Simulation summary

With GGA-PBEsol, we obtain for inverse Heusler Mn$_2$CoGe (space group F-43m) (remark: doubtful) an electronic density of states near the Fermi level (within about 0.2 eV) of 0.837 states/eV per atom, a mean Fermi velocity ⟨v$_F$⟩ of 1.237 10⁵ m/s, a spin polarization near the Fermi level of 97.01 % and a maximum local spin moment of 2.651 μB.
With r²SCAN, we obtain for Ge$_5$SeTe$_4$ (space group I4/mmm) a V/N of 25.7 A^3/atom.
With HSE06, we obtain for GeSiCSn (space group P3m1) ((0001) biaxial strain, ε$_∥$ = +2.4%, ε$_⊥$ = 0) (remark: doubtful: the step to a band edge, which was taken from another method's bands, may not hold here) a theoretical band gap E$_g$ of 0.00 eV.
Calculations on NbSi3CGe3 (space group R3m) with r²SCAN yield a theoretical band gap E$_g$ of 0.00 eV.
With LDA, we obtain for WS$_3$ (space group P4/nmm) (at p = 2 GPa) a V/N of 25.7 A^3/atom.
Calculations on AlGa$_4$PAs$_4$ (space group Cm) with GGA-PBE yield a theoretical band gap E$_g$ of 0.72 eV.
Calculations on ZnTe (space group F-43m) with GGA-PBE yield an a-axis length of 6.179 Å, a theoretical density of 5.433 g/cc and an average nearest-neighbour interatomic distance of 2.676 Å. As measured, it has a = 6.1 Å (300 K) and a density of 5.51 g/cm³ (cubic, 298 K).
With LDA, we obtain for HfSSe (space group P3m1) (-0.75% uniaxial strain along [1-100]) a theoretical minimum direct energy gap of 1.316 eV.
Calculations on GaAlNAs (space group Pmm2) (cell parameters taken from GaAlNP) with revPBE yield an electronic density of states at the Fermi level N(E$_F$) of 0.142 states/eV per atom.
Calculations on IrNi5Cu2Al8 (space group Cmmm) with SCAN yield an electronic density of states near the Fermi level (within about 0.4 eV) of 0.345 states/eV per atom.
With PET-MAD-S 1.6 (machine-learned potential), we obtain for WMo$_3$N$_4$ (space group P-3m1) (+2% uniaxial strain parallel to [1-100]) a strain energy E$_s$ of 3.867 meV per atom and an applied uniaxial stress (σ > 0 for tension) of 6.229 GPa.
Calculations on O3-NiO$_2$ ((0001) biaxial strain, ε = +1.2%) with LDA yield a direction-averaged hole mass m$_h$ (harmonic mean) of 3.696 mₑ, a strain energy E$_s$ of 3.821 meV per atom and an average in-plane normal stress (+ tensile, − compressive) of 4.984 GPa.
Calculations on In$_5$GaN$_6$ (space group Pmm2) ((001) biaxial strain, ε = +4.5%) with GFN1-xTB (tight binding) yield a strain energy E$_s$ of 21.32 meV per atom and an average in-plane normal stress (+ tensile, − compressive) of 4.518 GPa.
Calculations on awaruite (FeNi$_3$) (+1.5% uniaxial strain parallel to [001]) with r²SCAN yield a V/N of 10.9 A^3/atom. In experiments on unstrained FeNi3 (Pm-3m), the volume is 11.14 Å³/atom (diffraction).
With MACE-MPA-0 (machine-learned potential), we obtain for NiAl5 (space group R-3c) a lowest zone-centre optic mode frequency (negative when imaginary) of 42.78 cm^-1.
Calculations on LiZnAuSn (space group F-43m) (at p = 1.5 GPa) with r²SCAN yield an electronic density of states near the Fermi level (within about 0.2 eV) of 0.210 states/eV per atom and a mean Fermi velocity ⟨v$_F$⟩ of 11.31 10⁵ m/s.
With LDA, we obtain for ScCu2GaO4 (space group P-31m) an electron effective mass m* of 0.60 mₑ.
With r²SCAN, we obtain for Re$_2$Cr (space group P-3m1) ((10-10) biaxial strain, ε = -1.2%) an electronic density of states near the Fermi level (within about 0.2 eV) of 0.997 states/eV per atom.
Calculations on the iron rhenium vanadium oxide FeReVO6 (space group P42nm, No. 102) with r²SCAN yield a magnetic moment of 0.00 μ_B/atom.
With r²SCAN, we obtain for GeSiO4 (space group P321) (+2% biaxial strain in the (0001) plane) an electron effective mass m* of 0.58 mₑ.
Calculations on Ti$_4$NiP (space group P4/mcc) with PET-OMat-S (machine-learned potential) yield a B$_0$ of 142 GPa.
With GGA-PBE, we obtain for In$_2$TeS (space group R-3m) an electronic density of states near the Fermi level (within about 0.2 eV) of 0.518 states/eV per atom and a mean Fermi velocity ⟨v$_F$⟩ of 6.695 10⁵ m/s.
Calculations on GaAl$_4$As$_5$ (space group R3m) with GGA-PBEsol yield an a-axis length of 4.016 Å, a lattice parameter c of 49.15 Å, a theoretical density of 4.008 g/cc, an average nearest-neighbour interatomic distance of 2.458 Å, a shortest As–neighbor distance in the first coordination shell of 2.454 Å and a distance from arsenic to the furthest atom in its first coordination sphere of 2.462 Å.
With GGA-PBEsol, we obtain for SnSbCl (space group P3m1) (remark: doubtful) an electronic density of states near the Fermi level (within about 0.2 eV) of 0.254 states/eV per atom.